Computed values

formula & space group & system & theory & V/N [A^3/atom] & measured \\
\hline
galena (PbS) & Fm-3m & -0.5% biaxial strain in the (110) plane & DFT (PBEsol) & 25 & unstrained PbS (Fm-3m): volume 25.86 Å³/atom (120 K, diffraction) \\
In$_3$As$_2$Sb & No. 71 & - & MACE-MPA-0 (machine-learned potential) & 25 & - \\